Computed values

- ReMo3SSe7 in Pm: r2SCAN+D3(BJ) density 7.296 g/cm³, mean distance to the nearest neighbour 2.481 Å, lattice constant a 5.715 Å, lattice constant b 3.273 Å, lattice constant c 12.88 Å, β of the conventional cell 90.09 °
- WS2 (tungsten disulfide) in P-6m2: HSE06+D3 calculated smallest direct gap 2.365 eV, hole mass (harmonic mean over directions) 0.703 m_e [measured: WS2 (P63/mmc): smallest direct gap 1.97 eV (roughly, as the A exciton's energy, at an unstated temperature, by spectroscopic ellipsometry, on exfoliated multilayer flakes); WS2 (single-layer 2H, P63/mmc): hole mass 0.45 m_e (monolayer, doped, 85 K, ARPES)]
- SrCuMg2F8 in Cmmm: PBEsol energy of formation -3.05 eV per atom
- Y3Sc3AsSe5 in Cm: PET-MAD-S 1.6 (machine-learned potential) (remark: without LO-TO splitting) top optical phonon 246 cm⁻¹
- orthorhombic chromium monoboride: r²SCAN volume 8.2 Å³ per atom [measured: volume 8.55 Å³/atom (diffraction)]
- FeCo3Ni in P21/m, using the FeCo3Pt cell parameters: r2SCAN+rVV10 density of states within about 0.2 eV of the Fermi level 0.817 states/eV per atom, spin polarisation near the Fermi level -71.23 %, largest spin moment on one atom 3.111 μB
- Sr2Ca2MgCdP4 in Cm, +2% uniaxial strain along [100], other dimensions held: MACE-MPA-0+D3(BJ) (machine-learned potential) energy relative to the unstrained cell 2.693 meV/atom, uniaxial stress, positive in tension 1.779 GPa
- YNi4B in P6/mmm, ε_biax = -0.5% in the (0001) plane: PBEsol calculated band gap 0.00 eV [measured: unstrained YNi4B (P6/mmm): band gap 0 eV (a metal, no gap)]
- ordered Sn0.5Ge2.5Pb in Pmm2: PET-OMat-S (machine-learned potential) lowest optical phonon at the zone centre (negative if imaginary) 31.79 cm⁻¹
- tetragonal bismuth ferrite, under uniaxial strain of +1.2% in the [110] direction: HSE06 calculated band gap 2.92 eV
- UReB3 in P63/mmc: rMS-RPBEl density of states within about 0.2 eV of the Fermi level 0.684 states/eV per atom
- ZrRuCoGe in F-43m: PBEsol+SOC density of states within about 0.2 eV of the Fermi level 0.453 states/eV per atom, largest spin moment on one atom 0.836 μB, largest orbital moment on one atom, in size 0.026 μB
- Re5Fe3 in Cmmm, on the lattice of Mn5Fe3: r²SCAN (remark: doubtful: it relaxed to a cell whose proportions differ from the given one's by over 8%) density of states within about 0.2 eV of the Fermi level 0.882 states/eV per atom
- Ta2Zn in Fmmm: OFR2 density of states within about 0.2 eV of the Fermi level 0.757 states/eV per atom, mean Fermi velocity 4.427 10⁵ m/s
- ordered MgS0.25Se0.5Te0.25 in Pmm2, under 2 GPa pressure: r²SCAN volume 25.9 Å³ per atom
- ZnPdAg3 in Cm: HSE06 calculated band gap 0.00 eV
- Hf2FeCo3 in P63/mmc: HISS density of states within about 0.4 eV of the Fermi level 0.389 states/eV per atom, spin polarisation near the Fermi level 19.22 %, largest spin moment on one atom 3.227 μB
- Cu2CdSnSe4 (copper cadmium tin selenide) in Ama2: LDA calculated band gap 0.00 eV [measured: Cu2CdSnSe4 (stannite, I-42m): band gap 0.94 eV (300 K, direct, average or recommended value)]
- Mg2HfGeO6 in R3, uniaxial ε_[0001] = +3.6%, ε_⊥ = 0: WC mean electron mass 0.42 electron masses
- C2Cl6Br5SeTa in Cmc21: rVV10 calculated band gap 1.80 eV
- Hf3Rh2PdAl3 in P-62m, ε_biax = -2% in the (0001) plane: PBEsol density of states within about 0.2 eV of the Fermi level 0.465 states/eV per atom, mean in-plane stress, positive in tension -3.157 GPa
- GeF4 (germanium tetrafluoride) in I-43m: DD-r2SCANH calculated smallest direct gap 13.06 eV, median energy of the optical transitions 21.54 eV
- InNbP2O8 in C2/m, under 9 GPa pressure: PBEsol (remark: doubtful: the result may have an error that comes from the set-up or the analysis) reflectance at 589 nm 7.474 %, refractive index at 589 nm 1.750, extinction coefficient at 589 nm 0.054
- Ba2LaTaO6 in R-3, ε_biax = -1.5% in the (11-20) plane: r2SCANh (remark: doubtful: the cells may differ in a second way, such as a distortion that only some of them made, so their differences needn't come from the stated change) calculated smallest direct gap 5.081 eV
- AgAuCl4 (silver tetrachloroaurate) in C2/m, using the AgAuBr4 cell parameters: PBE0-1/3 calculated band gap 3.39 eV
- NbNi8 in I4/mmm: SevenNet-0 (machine-learned potential) lowest optical phonon at the zone centre (negative if imaginary) 133.7 cm⁻¹
- ordered Pb2CdTe2.5Se0.5 in C2/m, ε_biax = -1% in the (001) plane: PBE0 energy relative to the unstrained cell 1.285 meV/atom, mean in-plane stress, positive in tension -0.656 GPa
- MgVS2 in C2/m: PBEsol net moment 0.00 μB per atom
- GaAl2As3 in P3m1, ε_biax = +3.6% in the (0001) plane: PBEsol mean electron mass 0.06 electron masses
- Ga3Al5As8 in P1: LDA (remark: doubtful: it includes the strain energy of another functional's geometry) energy relative to the Cm order with 50% unlike pairs 0.225 meV/atom
- ordered Ga2.5Al0.5NAs2 in Cm, under uniaxial strain of -1.5% in the [001] direction: r²SCAN volume 18.2 Å³ per atom
- TaP2 (tantalum diphosphide) in P6/mmm: MS1 energy of formation 0.42 eV per atom